Calculated properties

When the Co-Pd-Ni compound CoPd2Ni5 (Cmmm) is calculated with PBEsol, the net moment is 0.70 μB per atom. We ran mTASK on In5P2AsSb2 (I-4m2) and found that its mean electron mass is 0.04 electron masses. We ran HSE06 on tetragonal SrZrO3 (I4/mcm) and found that its volume is 13.9 Å³ per atom. In experiments on SrZrO3 (Pnma), the volume is 13.79 Å³/atom (diffraction). We ran HLE16 on the potassium aluminum oxide KAlO2 (Pbca) (+1.6% biaxial (001) strain at constant perpendicular cell length) (remark: doubtful) and found that its hole mass (harmonic mean over directions) is 4.322 m_e. We ran HSE06 on Pb5Si3Ge2 (Cm) and found that its density of states within about 0.2 eV of the Fermi level is 0.225 states/eV per atom. We ran r2SCAN on the ruthenium iron zinc carbide RuFe2ZnC (P4/mmm) and found that its net moment is 0.90 μB per atom. When the Fe-Sn compound Fe3Sn2 (R-3m) (+3% (0001) biaxial strain) is calculated with PBEsol+DMFT, the largest lasting moment of a d shell in the paramagnet is 1.538 μB, the largest instantaneous moment of a d shell is 2.208 μB and the mass enhancement of the quasiparticles is 3.710. When ordered Ni2In0.5Ga2.5 (Cm) is calculated with PBEsol, the mean distance from the Ni site to its 11 nearest neighbours is 2.561 Å. When Mg4HfZrFe2Rh8 (I4/mmm) is calculated with LDA (remark: doubtful: the average over energy may be far from the value at the Fermi level itself, and can even change the other way), the density of states within about 0.4 eV of the Fermi level is 0.455 states/eV per atom and the spin polarisation near the Fermi level is -16.80 %. When Mn2CuIn (F-43m) is calculated with SevenNet-l3i5 (machine-learned potential), the volume is 14.8 Å³ per atom. When Gd2CuPtAl8Ge4 (C2/m) is calculated with HSEsol, the net moment is 0.89 μB per atom. We ran PBEsol on BaAgPO4 (P-42_1m) and found that its energy of formation is -2.12 eV per atom. We ran PBEsol on the Ir-Ag compound IrAg7 (Fm-3m) and found that its lowest optical phonon at the zone centre (negative if imaginary) is 81.35 cm⁻¹. We ran HSE06 on the yttrium tin telluride Y2SnTe4 (P-1) (C2/m atomic arrangement) and found that its volume is 35.7 Å³ per atom. We ran BEEF-vdW on SrCaNI (R-3m) and found that its hole mass (harmonic mean over directions) is 5.320 m_e, its shear modulus (Hill average) is 25.97 GPa, its Young's modulus (Hill average) is 65.03 GPa, its elastic constant C11 is 85.03 GPa and its elastic constant C12 is 33.21 GPa. When the Ag-Au compound Ag5Au3 (P4/mmm) (constrained to the Ag5Cu3 lattice) is calculated with PBEsol, the calculated band gap is 0.00 eV. When the Zn-Al compound Zn7Al (Fm-3m) is calculated with SG4, the bulk modulus is 87 GPa. When the Cu-Mo-Fe-Pt compound CuMoFe2Pt4 (P4/mmm) (+0.75% (001) biaxial strain) is calculated with vdW-DF-cx, the net moment is 0.84 μB per atom. We ran PBEsol on CsTlF2 (Amm2) and found that its volume is 24.8 Å³ per atom. We ran LDA on MgHCl (P6_3/mmc) (+0.75% (11-20) biaxial strain) and found that its hole mass (harmonic mean over directions) is 0.738 m_e. We ran r2SCAN on ordered Hf0.5Ti0.5O2 (P-4m2) (constrained to the HfSnO4 lattice) (remark: doubtful) and found that its hole mass (harmonic mean over directions) is 1.524 m_e. When the Pd-Ni-Bi-In compound PdNi2BiIn6 (Pm) is calculated with SevenNet-0 (machine-learned potential), the bulk modulus is 52 GPa. We ran evGW@r²SCAN on Sr3Sb2O8 (R-3m) (-2% (0001) biaxial strain) and found that its calculated smallest direct gap is 5.697 eV. We ran r²SCAN+D3(BJ) on the mercury indium bromide HgInBr4 (P-1) and found that its density is 5.300 g/cm³, its mean distance to the nearest neighbour is 2.534 Å, its lattice constant a is 6.783 Å, its lattice constant b is 7.033 Å, its lattice constant c is 9.851 Å and its mean distance from the In site to its 4 nearest neighbours is 2.527 Å.